First-principles data

r2SCAN meta-GGA run on CsWNF4 (P4cc) finished: atomic volume = 19.4 Å3/atom
r2SCAN meta-GGA run on Na7Co2O8 (Pm) finished: atomic volume = 13.4 Å3/atom
r²SCAN+D4 run on Cd2P2Se6 (R-3) finished: atomic volume = 25.1 Å3/atom
r2SCAN meta-GGA run on LiAlO2 (Cccm) finished: atomic volume = 7.8 Å3/atom [observed: LiAlO2 (P41212): volume 10.52 Å³/atom (diffraction)]
r2SCAN meta-GGA run on ThZr5Pt3 (Fmm2) finished: atomic volume = 21.2 Å3/atom
r2SCAN meta-GGA run on CoCrMoO6 (P-421m) finished: atomic volume = 9.8 Å3/atom
r2SCAN meta-GGA run on CuCdO2 (Pmma) finished: atomic volume = 11.7 Å3/atom
r2SCAN meta-GGA run on HfMnSb (P63/mmc) finished: atomic volume = 19.0 Å3/atom
r2SCAN meta-GGA run on Pt3CrO8 (P2/m) finished: atomic volume = 10.5 Å3/atom
r2SCAN meta-GGA run on nickel subsulphide (Ia-3d) finished: atomic volume = 13.3 Å3/atom [observed: Ni3S2 (R32): volume 13.60 Å³/atom (diffraction)]
r2SCAN meta-GGA run on LiYCoN2 (P21/c) finished: atomic volume = 11.3 Å3/atom
r2SCAN meta-GGA run on Li2Pd5F12 (C2/m) finished: atomic volume = 12.9 Å3/atom